Computed values

Hg2Cd3S3Te2 [Cm]; DFT (PBEsol); mean atomic volume 28.5 Å^3/atom
NiPdAuZn3 [I4/mmm]; hybrid DFT (HSE06); mean atomic volume 14.0 Å^3/atom
TiNbMoCu [F-43m]; MACE-MPA-0 (machine-learned potential); mean atomic volume 15.5 Å^3/atom
WZ aluminium arsenide; DFT (r2SCAN); mean atomic volume 22.9 Å^3/atom; vs experimental value: AlAs (F-43m): volume = 22.67 Å³/atom (diffraction)
spinel MnNi2O4; DFT (PBEsol) (remark: doubtful); mean atomic volume 9.2 Å^3/atom
PdIn2 [I4/mcm]; DFT (r2SCAN); mean atomic volume 20.5 Å^3/atom
Na3BaSr2AsSb2 [Amm2]; MS0; mean atomic volume 31.7 Å^3/atom
La4Pd3PtP2As2O4 [Fmm2]; MACE-MPA-0 (machine-learned potential); mean atomic volume 18.0 Å^3/atom
perovskite YGaO3 [Pnma]; DFT (r2SCAN); mean atomic volume 11.0 Å^3/atom
scrutinyite (plumbic oxide); TM; mean atomic volume 13.8 Å^3/atom; vs experimental value: volume = 13.49 Å³/atom (diffraction)
ordered Ba0.25Sr0.75InP [I4mm]; hybrid DFT (HSE06); mean atomic volume 30.2 Å^3/atom
Mo3Sb [Pm-3n]; DFT (r2SCAN); mean atomic volume 16.5 Å^3/atom